Computed values

Crystal & Space group & System & experiment & Method & Remark & Result \\
\hline
wakefieldite (yttrium orthovanadate) & - & Ti atom occupying a vanadium lattice site (Ti_V), 1 of 6 replaced & - & r²SCAN & - & net spin moment of the cell 1 μB; largest spin moment on one atom 0.174 μB \\
Ga₅N₂PAs₂ & Cm, no. 8 & - & - & GGA-PBE & - & lattice constant a 19.14 Å; lattice constant b 3.692 Å; lattice constant c 5.201 Å; density 5.233 g/cm³; mean distance to the nearest neighbour 2.138 Å; β of the conventional cell 105.7 ° \\
Ge₃Si & R3m, no. 160 & neutral native Si interstitial (Siᵢ), 28-atom host supercell & - & GFN1-xTB (tight binding) & - & calculated widest gap near the Fermi level 0.281 eV; calculated gap between filled and empty levels 0.000 eV \\
AuAsO3 & C2/c & - & - & r²SCAN+D3(BJ)-ATM & doubtful: it includes the strain energy of another functional's geometry & formation energy -0.71 eV per atom \\
V₂O₂ClBr & Pmm2, no. 25 & ultrathin sheet, 2L & - & LDA+U & - & net magnetic moment 0.67 μB per atom \\
B2 YCu (110) surface & - & 12.1 Å thick & - & GGA-PBE & - & work function 3.24 eV \\
ZrAsPS₆ & Pm, no. 6 & - & - & GGA-PBE & - & mean electronic relative permittivity 6.581; long-wavelength refractive index (mean over directions) 2.565 \\
SnHfO₄ (100) surface & Cmmm, no. 65 & 13.5 Å thick & - & HSE06@PBE & - & electron affinity 5.53 eV \\
hexagonal close-packed aluminum (101̄0) surface & - & 9.9 Å thick & Al (fcc, Fm-3m): mean surface energy 1.14 J/m² & GGA-PBEsol & doubtful: it includes the strain energy of another functional's geometry & surface energy 0.98 J/m² \\
Ge₃Si₃N₈ & P31c, no. 159 & neutral N-site vacancy (V_N) (next to 1 Ge and 2 Si), 28-atom host supercell & - & r²SCAN & - & net spin moment of the cell 1 μB; largest spin moment on one atom 0.207 μB \\
TiNbAl4 & Amm2 & - & - & revPBE & - & density of states within about 0.2 eV of the Fermi level 0.630 states/eV per atom \\
LaIrSi₃ (100) surface & I4mm, no. 107 & 8.6 Å thick & - & r²SCAN & - & work function 4.08 eV \\
antiperovskite La₃InN & Pm3̄m, no. 221 & - & - & LDA & - & density of states within about 0.4 eV of the Fermi level 0.581 states/eV per atom \\
MgHg₃Zn₄S₈ & R3m, no. 160 & - & - & HSE06@PBE & - & calculated band gap 1.81 eV \\
Li₂CuGe (110) surface & F4̄3m, no. 216 & 4.2 Å thick & - & GGA-PBE & - & work function 3.19 eV \\
zinc blende indium phosphide (110) surface & F4̄3m, no. 216 & 8.4 Å thick & electron affinity 4.4 eV ((110) face, derived from the photoelectric threshold) & LDA & - & electron affinity 4.33 eV \\